Calculated properties

At the r2SCANh level, chalcopyrite CuAlSe2 in I-42d, No. 122 shows a calculated widest gap near the Fermi level of 2.183 eV and a calculated gap between filled and empty levels of 2.183 eV. Experiment gives it a band gap of 2.65 eV.

According to DD-r2SCANH, the Zn_Li defect (site 1 of 2) in Li2PbGeCl6 in R3, No. 146 (sublattice concentration 1/6) has a calculated widest gap near the Fermi level of 3.025 eV, a calculated gap between filled and empty levels of 2.347 eV, a net spin moment of the cell of 1 μB and a largest spin moment on one atom of 0.406 μB.

At the LDA level, the Vac_Pb× defect (next to 2 S, 3 Se and 1 Te) in Pb6S2Se3Te in P-1, No. 2 (36-atom simulation cell) shows a calculated widest gap near the Fermi level of 0.506 eV and a calculated gap between filled and empty levels of 0.000 eV.

According to AK13, the Vac_Rh× defect in AgRhSnS4 in Imma, No. 74 (28-atom simulation cell) has a calculated widest gap near the Fermi level of 1.138 eV and a calculated gap between filled and empty levels of 0.000 eV.

According to HSE12, Ac3O4I in P4/mmm has a calculated widest gap near the Fermi level of 4.358 eV and a calculated gap between filled and empty levels of 4.358 eV.

According to sX-LDA, CsGaSe2 in C2/c has a calculated widest gap near the Fermi level of 2.846 eV and a calculated gap between filled and empty levels of 2.846 eV.

According to GGA-PBEsol, Nb substituting for Te (site 1 of 2) in YAgTe2O8 in I-4 (1 in 8) has a calculated widest gap near the Fermi level of 0.673 eV and a calculated gap between filled and empty levels of 0.000 eV.

At the HSE level, YSc4AlN6 in Cm, No. 8 shows a calculated widest gap near the Fermi level of 1.251 eV and a calculated gap between filled and empty levels of 1.251 eV.

According to CAM-B3LYP, ordered CuGa0.5Al0.5O2 in Pmma, No. 51 has a calculated widest gap near the Fermi level of 6.365 eV and a calculated gap between filled and empty levels of 6.365 eV. In the lab, CuGa0.5Al0.5O2 (alloy, R-3m) shows a band gap of 2.84 eV (optical absorption).

At the r2SCANh level, the Se_S× defect (site 2 of 2) in Cd5ZnS2Se4 in Cm, No. 8 (36-atom simulation cell) shows a calculated widest gap near the Fermi level of 1.863 eV and a calculated gap between filled and empty levels of 1.863 eV.

According to AK13, cubic GaAs has a calculated widest gap near the Fermi level of 1.355 eV and a calculated gap between filled and empty levels of 1.355 eV. As measured, GaAs (F-43m) has a band gap of 1.43 eV (zincblende).

At the optB88-vdW level, the Ag_Na defect (site 1 of 2) in Na2Te2O7 in Imma, No. 74 (sublattice concentration 1/8) shows a calculated widest gap near the Fermi level of 0.511 eV and a calculated gap between filled and empty levels of 0.039 eV.

At the GGA-PBEsol level, the Vac_Cs× defect (16-fold site) in Cs4BeP2 in R-3m, No. 166 (28-atom simulation cell) shows a calculated widest gap near the Fermi level of 1.238 eV and a calculated gap between filled and empty levels of 0.000 eV.

At the evGW0@r2SCAN level, the Si_Ge× defect (site 3 of 4) in ordered Ge0.625Si0.375 in Amm2, No. 38 (48-atom simulation cell) shows a calculated widest gap near the Fermi level of 0.726 eV and a calculated gap between filled and empty levels of 0.726 eV.

At the DD-r2SCANH level, F substituting for O (4-fold site) in KLaTi2O6 in C2/m (1 in 18) shows a calculated widest gap near the Fermi level of 3.730 eV, a calculated gap between filled and empty levels of 2.802 eV, a net spin moment of the cell of 1 μB and a largest spin moment on one atom of 0.810 μB.

According to r²SCAN, the Pb_Sb defect in Zr2Pt2GaSb in Fdd2, No. 43 (sublattice concentration 1/4) has a calculated widest gap near the Fermi level of 1.142 eV and a calculated gap between filled and empty levels of 0.000 eV.